[r2SCAN+rVV10] cubic NbSi [P2₁3, #198]: volume = 16.0 Å³/atom
[PBEsol] tetragonal FeHf₄Zn [P4/mmm, #123]: volume = 18.0 Å³/atom
[r2SCAN] orthorhombic GeNi₃ [Pmmn, #59]: volume = 11.0 Å³/atom
[PBEsol] orthorhombic F₃InMn [Ama2, #40] (remark: not the ground state; doubtful: it relaxed to a cell whose proportions differ from the given one's by over 8%): volume = 18.0 Å³/atom
[HSE06] monoclinic AuNaPbSe₂ [P2/c, #13]: volume = 28.1 Å³/atom
[PBEsol] tetragonal CrRu₅Si₄ [P4/mmm, #123] (remark: not the ground state): volume = 12.4 Å³/atom
[CHGNet 0.3.0 (machine-learned potential)] orthorhombic CaMgO₁₀V₄ [Amm2, #38]: volume = 14.1 Å³/atom
[PET-OMat-S (machine-learned potential)] rhombohedral ordered Cs₀.₂₅K₀.₇₅HfTe₂ [R3m, #160]: volume = 32.5 Å³/atom
[PET-OMat-S (machine-learned potential)] tetragonal Co₃CuSc₄ [P4/mmm, #123]: volume = 15.7 Å³/atom
[r2SCAN] cubic CuS [F4̄3m, #216]: volume = 17.2 Å³/atom; vs lab value: CuS (P63/mmc): volume = 17.01 Å³/atom (diffraction)
[r2SCAN] triclinic CsHg [P1̄, #2]: volume = 48.8 Å³/atom
[r2SCAN] hexagonal Al₃AuSc₂ [P6₃/mmc, #194]: volume = 17.8 Å³/atom
[SOGGA11] orthorhombic Bi₂Ca₂O₇ [Imma, #74]: volume = 14.9 Å³/atom
[r2SCAN] tetragonal Mo₅Ta₃ [I4mm, #107]: volume = 16.4 Å³/atom
[r2SCAN] PdNiGe [P4/nmm]: volume = 13.5 Å³/atom
[r2SCAN+D3(BJ)-ATM] orthorhombic Au₂PRbSe₄ [I222, #23]: volume = 28.6 Å³/atom